DFT results

DD-RSH-CAM predicts that ordered Mg0.5Zn0.5S0.5Se0.25Te0.25 [Pm] (2/2 superlattice) has a calculated VBM–CBM gap of 2.56 eV.
HSE06 gives ordered Sn0.5Si0.5O2 [Cmmm] a calculated VBM–CBM gap of 4.11 eV.
WC gives ordered LaTa0.5Nb0.5O4 [Cm] (1/1 superlattice) a calculated VBM–CBM gap of 2.91 eV.
HSE06 gives Ba8GeP2Pb [P4/mmm] (2/2 superlattice) a calculated VBM–CBM gap of 0.00 eV.
HSE06 gives anti-CdI2-type OTi2 [P-3m1] a calculated VBM–CBM gap of 0.00 eV.
HSE12s predicts that Sc4AuCuAgCd [R3m] (1 + 1 superlattice) has a calculated VBM–CBM gap of 0.00 eV.
r2SCAN predicts that ordered FrZn0.5Cd0.5As [P-6m2] (2/2 superlattice) has a calculated VBM–CBM gap of 0.00 eV.
HSE06 predicts that CaCu2Ge2LaSi2 [Amm2] (1/1 superlattice) has a calculated VBM–CBM gap of 0.00 eV.
PBEsol+DMFT predicts that ordered MoAs0.5P0.5 [Pmm2] (4/4 superlattice) has a calculated VBM–CBM gap of 0.00 eV.
r2SCAN predicts that ordered ReSTe0.5Se0.5 [Imm2] (1/1 superlattice) has a calculated VBM–CBM gap of 0.00 eV.
rVV10 predicts that HfS2Se2Ta [Cm] has a calculated VBM–CBM gap of 0.00 eV.
HSE06 predicts that AuIn2 [P6_3/mmc] has a calculated VBM–CBM gap of 0.00 eV. In experiments on AuIn2 (Fm-3m), the band gap is 0 eV (a metal, no gap).